WNbCSi in R3m, no. 160 by DFT-PBEsol → volume 13.4 Å³/atom
TiPdSi2 in Pmn21, -3% biaxial strain in the (001) plane by PET-OMat-S (machine-learned potential) → volume 14.1 Å³/atom
CuZnSn2O6 in R3, no. 146 by MACE-MPA-0 (machine-learned potential) → volume 11.6 Å³/atom
In3GaP4 in P-43m by PET-OMat-S (machine-learned potential) → volume 25.0 Å³/atom
B2Nb2SO7 in Cm, no. 8, (010)-plane biaxial strain: -3% by PET-OMat-S (machine-learned potential) → volume 10.0 Å³/atom
1T'-MoTe2 by r²SCAN+rVV10 → volume 26.1 Å³/atom; vs measured: MoTe2 (P63/mmc): volume 24.96 Å³/atom (diffraction)
ordered CdSn0.5Ge0.5O3 in R3, no. 146 by SevenNet-l3i5 (machine-learned potential) → volume 12.7 Å³/atom
Ta2NbC3 in P-3m1 by PET-OMat-S (machine-learned potential) → volume 11.3 Å³/atom
ordered Zr0.5Ti0.5N in P-6m2, no. 187 by PET-MAD-S 1.6 (machine-learned potential) → volume 10.8 Å³/atom
ordered W0.5Mo0.5GeSi in Cm, no. 8, (001)-plane biaxial strain: -2% by DFT-PBEsol → volume 13.7 Å³/atom
Sn4C3Ge in P3m1, no. 156, (11-20)-plane biaxial strain: -3.6% by DFT (LDA) → volume 16.9 Å³/atom
GaBAsSb in Pmm2, no. 25 by PBE+D3(BJ) → volume 20.6 Å³/atom
ordered Cs0.5Na0.5Cd4P3 in Pmmm, no. 47 by MACE-MPA-0 (machine-learned potential) → volume 26.3 Å³/atom
ordered GeS1.5Se0.5 in P3m1, no. 156 by rev-vdW-DF2 → volume 20.6 Å³/atom
A15 V3Ga by PET-OMat-S (machine-learned potential) → volume 13.7 Å³/atom
Fe7Co in P2/m, no. 10, (100)-plane biaxial strain: +1.6% by MACE-MPA-0 (machine-learned potential) → volume 12.1 Å³/atom
MnZnNi4O8 in F-43m, no. 216 by PBE+U → volume 10.4 Å³/atom
TbFe4Ni6Si2 in P4/nmm by DFT-PBE → volume 12.3 Å³/atom
ordered MoS1.5Te0.5 in P3m1, no. 156, ε_[11-20] = -0.5%, uniaxial by DFT (LDA) → volume 18.6 Å³/atom
rock-salt ScBi by RPBE → volume 28.4 Å³/atom
LaCeBr6 in P-6, +1% uniaxial strain along [11-20] by PET-OMat-S (machine-learned potential) → volume 32.2 Å³/atom
PbSnHfTiO6 in F-43m, no. 216 by PET-MAD-S 1.6 (machine-learned potential) → volume 13.0 Å³/atom
RuCo3Ni in R3m, no. 160 by PET-OMat-S (machine-learned potential) → volume 11.6 Å³/atom
MgZn5O6 in Cm, no. 8 by vdW-DF-cx → volume 12.0 Å³/atom
Sr2ZrPbO6 in Amm2 by SevenNet-0+D3(BJ) (machine-learned potential) → volume 15.1 Å³/atom
CuInCl4 in Cmmm, no. 65, pressurized to 6 GPa by DFT-PBEsol → volume 20.0 Å³/atom
GeBi2Te4 in R-3m, no. 166, pressurized to 4 GPa by rVV10 → volume 31.1 Å³/atom; vs measured: GeBi2Te4 (R-3m) at ambient pressure: volume 29.61 Å³/atom (diffraction)
ordered Ba0.5Sr0.5TiO3 in Pm, no. 6, ε_[010] = +0.75%, uniaxial by rigid-ion Morse (force field) (remark: doubtful) → volume 12.5 Å³/atom
ordered Hf0.5Zr0.5N in Pmmn, no. 59 by MACE-MPA-0 (machine-learned potential) → volume 11.9 Å³/atom
Au2CoIn in P3m1, no. 156 by DFT-PBEsol → volume 16.5 Å³/atom
BiRuO3 in Pm-3m, no. 221 by DFT-PBEsol → volume 12.1 Å³/atom
Pb3Cr2O7 in Cmc21 by PBE+U → volume 14.4 Å³/atom